PBE run on PbFCl-type yttrium oxychloride, (100) facet, d_slab = 5.9 Å finished: ionization energy = 6.7 eV
rev-vdW-DF2 run on GeSb2SeTe3 in R3m, sheet, 1 layer (remark: doubtful) finished: ionization energy = 5.3 eV
PBE0@PBE run on 3C-SiC in F-43m, (110) surface, 7.8 Å film, hydrogen-capped finished: ionization energy = 6.1 eV
LAK run on B₃NP₂ in Imm2, (100) facet, d_slab = 7.5 Å finished: ionization energy = 5.9 eV
PW91 run on InGa₂N₃ in Cmc2₁, (100) facet, d_slab = 10.0 Å finished: ionization energy = 6.0 eV
PBE run on 2H-gallium antimonide, (10-10) facet, d_slab = 11.4 Å finished: ionization energy = 4.5 eV; vs measured: GaSb (F-43m): ionisation energy = 4.76 eV
PBE run on Al₂Ga₄Se₃S₃, 2D sheet (remark: doubtful) finished: ionization energy = 6.0 eV
PBEsol run on Ga₃Al₂P₅ in R3m, (11-20) facet, d_slab = 5.8 Å finished: ionization energy = 5.5 eV
PBEsol run on Cd₂SSe in P3m1, (11-20) facet, d_slab = 4.2 Å finished: ionization energy = 6.0 eV
PBEsol run on rutile (titanium dioxide), (100) facet, d_slab = 11.5 Å finished: ionization energy = 7.6 eV; vs measured: TiO2 (P42/mnm): ionisation energy = 8.2 eV ((110) face)
PBEsol run on Al₅P₂As₃ in Cm, (010) facet, d_slab = 4.0 Å finished: ionization energy = 5.8 eV
PBE run on Na₂BiSbO₄ in C2, (100) facet, d_slab = 5.9 Å finished: ionization energy = 5.4 eV
SCAN run on WMoS2Te2 in Cm, sheet, 1 layer finished: ionization energy = 5.2 eV
r2SCAN run on t-zirconia, (100) facet, d_slab = 7.2 Å finished: ionization energy = 6.2 eV
LDA run on KO₃Br in R3m, (11-20) facet, d_slab = 17.8 Å finished: ionization energy = 6.7 eV
HSE06@PBE run on SnGeO₄ in I4₁/a, (001) facet, d_slab = 8.0 Å finished: ionization energy = 9.2 eV
PBEsol run on cadmium tetraphosphide in P2₁/c, (010) facet, d_slab = 5.1 Å (remark: doubtful: the cells may differ in a second way, such as a distortion that only some of them made, so their differences needn't come from the stated change) finished: ionization energy = 5.1 eV
PBEsol run on Al4P3As in R3m, (11-20) surface, 7.8 Å film finished: ionization energy = 5.7 eV
PBE run on InAl2Sb3 in P3m1, (11-20) surface, 9.0 Å film finished: ionization energy = 4.8 eV
r2SCAN run on WSSe in P3m1, 2D sheet, 2L (remark: doubtful) finished: ionization energy = 5.8 eV
PBEsol+D3(BJ) run on CdHgBr₄ in C2/m, 2D sheet, 2L finished: ionization energy = 7.1 eV
r2SCAN run on aluminum antimonide, (110) facet, d_slab = 10.9 Å finished: ionization energy = 5.1 eV; vs measured: ionisation energy = 5.15 eV (single crystal, (110) face, photoelectric threshold)
r2SCAN run on CdSiBi₂ in I-42d, (110) facet, d_slab = 4.6 Å finished: ionization energy = 4.7 eV
r2SCAN run on MgZnSe2 in R3m, (11-20) surface, 6.1 Å film finished: ionization energy = 6.0 eV
PBEsol run on ScAl3N4 in P3m1, (11-20) surface, 6.4 Å film finished: ionization energy = 5.1 eV
PBE+D3(BJ) run on rhombohedral bismuth selenide in R-3m, 2D sheet, 3L finished: ionization energy = 5.5 eV
LDA run on sodium niobate in R3c, (11-20) facet, d_slab = 8.1 Å finished: ionization energy = 7.5 eV
r2SCAN run on tantalum pentoxide in Cmmm, (110) facet, d_slab = 14.9 Å finished: ionization energy = 6.8 eV
PBE0@PBE run on silica in C222₁, (110) facet, d_slab = 4.3 Å finished: ionization energy = 10.1 eV; vs measured: SiO2 (amorphous): ionisation energy = 9.4 eV
PBE0@PBE run on SnSiC₂ in P6₃mc, (11-20) facet, d_slab = 6.7 Å finished: ionization energy = 5.8 eV
HSE06@PBE run on aluminum nitride, (10-10) facet, d_slab = 16.2 Å finished: ionization energy = 6.6 eV; vs measured: AlN (P63mc): ionisation energy = 9.5 eV (air-exposed epitaxial film, unchanged after sputter and anneal, synchrotron ARUPS)
r²SCAN+D3(BJ) run on In₂Ga₃As₅ in R3m, (11-20) facet, d_slab = 6.2 Å finished: ionization energy = 5.2 eV